DFT results

Compound  Symmetry  System  Theory  Remark  Result  experiment
trigonal K₃ScNb₂O₈  P3̄m1, No. 164  -  GGA-PBEsol  -  bulk modulus K 47 GPa  -
orthorhombic RuIn₂  Fddd, No. 70  -  r²SCAN  -  cell volume per atom 18.4 Å^3/atom  -
monoclinic Al₄O₄I₃Br  Cm, No. 8  -  r2SCAN+D3(BJ)  without LO-TO splitting  maximum zone-center phonon frequency (no LO-TO splitting) 690 cm⁻¹  -
orthorhombic Na₄Au₂PSb  Amm2, No. 38  -  PET-OMat-S (machine-learned potential)  -  bulk modulus K 28 GPa  -
monoclinic Ag₃In₂GaTe₆  C2, No. 5  -  SevenNet-0 (machine-learned potential)  -  lowest q = 0 optical phonon frequency ν_opt (minus sign if imaginary) 31.15 cm⁻¹  -
monoclinic BaAs₃  C2/m, No. 12  (001) plane strained biaxially by +1.6%  r²SCAN  -  cell volume per atom 28.6 Å^3/atom  -
orthorhombic Mg₃Rh₂Ni  Cmmm, No. 65  -  GGA-PBEsol  -  cell volume per atom 14.3 Å^3/atom  -
monoclinic MgGeSb₂O₈  C2/m, No. 12  -  GGA-PBEsol  -  electron effective mass m* 0.29 m0  -
trigonal Ga₃P₂As  P3m1, No. 156  -  PBEsol+SOC  doubtful: it includes the strain energy of another functional's geometry  enthalpy of formation -0.36 eV/atom  -
Ag2HgSnS2Se2  Fmm2  -2.4% biaxial strain in the (001) plane  rVV10  -  E(ε) − E(0) 3.620 meV per atom; direction-averaged in-plane stress σip (positive for tension) -0.878 GPa  -
Sr4Pt  P2/m  -  r2SCAN+SOC  -  calculated VBM–CBM gap 0.00 eV  -
tetragonal WPt₈  I4/mmm, No. 139  -  GFN1-xTB (tight binding)  -  bulk modulus K 187 GPa  -
monoclinic AlGaSb₂O₈  P2, No. 3  (001) plane strained biaxially by -1%  GGA-PBEsol  -  calculated lowest direct band-gap energy E_dir 1.886 eV  -
tetragonal Sc₃RuAg₂  P4/mmm, No. 123  -  vdW-DF3-opt2  -  enthalpy of formation -0.46 eV/atom  -
tetragonal MgScHf  P4/nmm, No. 129  -  r²SCAN  -  DOS within ~0.2 eV of EF 0.873 states/eV per atom; intraband plasma frequency ωp (isotropic average) 3.229 eV; free-carrier plasma energy in the ab plane 3.751 eV; ħω_p,c 1.770 eV; ⟨ρλ⟩ (orientational average) 19.41 10⁻¹⁶ Ω m²; ρλ figure of merit for basal-plane transport 14.24 10⁻¹⁶ Ω m²  -
rhombohedral In₂Al₃N₂Sb₃  R3m, No. 160  -  HSE  -  calculated VBM–CBM gap 0.00 eV  -
monoclinic Ba₄Tl₃InBi₂As₂  Cm, No. 8  -  GGA-PBEsol  -  average distance from As to its 6 nearest neighbors 3.097 Å; average distance from Bi to its 6 nearest neighbors 3.252 Å  -
α-Sr₂VO₄  -  -  r2SCAN+SOC  -  DOS within ~0.2 eV of EF 0.281 states/eV per atom; largest local spin magnetic moment μ_spin 0.992 Bohr magnetons; largest absolute orbital contribution to an atom's magnetic moment 0.025 Bohr magnetons  -
triclinic Zn₂Ge₂P₂SbAs  P1, No. 1  -  MACE-MPA-0+D3(BJ) (machine-learned potential)  -  cell volume per atom 22.3 Å^3/atom  -
trigonal CsKPF₆  P3m1, No. 156  -  MS-PBEl  -  DOS within ~0.2 eV of EF 0.465 states/eV per atom  -
monoclinic AgIrCuAl₃  P2/m, No. 10  using the RuIrCuAl₃ cell parameters  r²SCAN  -  calculated VBM–CBM gap 0.00 eV  -
trigonal Ga₄Al₂P₅Sb  P3m1, No. 156  -  GFN1-xTB (tight binding)  -  VRH shear modulus G 29.63 GPa; modulus of elasticity (Hill average) 77.87 GPa; C11 112.4 GPa; C12 57.12 GPa; C13 35.90 GPa; C33 145.4 GPa  -
emplectite CuBiS₂  -  -2.4% uniaxial strain parallel to [001]  PET-OMat-S+D3(BJ) (machine-learned potential)  -  cell volume per atom 21.2 Å^3/atom  unstrained CuBiS2 (Pnma): volume = 21.81 Å³/atom (diffraction)
spinel silicon nitride  -  +4.5% uniaxial strain parallel to [111]  GGA-PBEsol  -  cell volume per atom 8.6 Å^3/atom  unstrained Si3N4 (P63/m): volume = 10.40 Å³/atom (295 K, diffraction)
monoclinic ScHfAg  P2₁/m, No. 11  -  HSEsol  -  calculated VBM–CBM gap 0.00 eV  -
Tl2PtBr5Cl  I4mm  -  DFT-LDA  doubtful: it includes the strain energy of another functional's geometry  enthalpy of formation -0.83 eV/atom  -
tetragonal MgScAu₂  P4/mmm, No. 123  -  rSCAN  doubtful: it includes the strain energy of another functional's geometry  energy relative to the Fm3̄m phase 28.06 meV per atom  -
hexagonal TaNiSi  P6̄m2, No. 187  -  WC  -  calculated VBM–CBM gap 0.00 eV  -
tetragonal BaNi₂Sn₂O₇  I4/mmm, No. 139  -  GGA-PBEsol  not the ground state  cell volume per atom 12.1 Å^3/atom  -
tetragonal KNa₂AsO₄  I4̄2m, No. 121  -  HLE17  -  electron effective mass m* 0.63 m0  -
tetragonal MgCd₄Se₂Te₃  I4̄m2, No. 119  -  SevenNet-0 (machine-learned potential)  -  bulk modulus K 37 GPa  -
BiInSe3  R3m  at 3 GPa  HSE06+D3(BJ)  -  cell volume per atom 24.2 Å^3/atom  -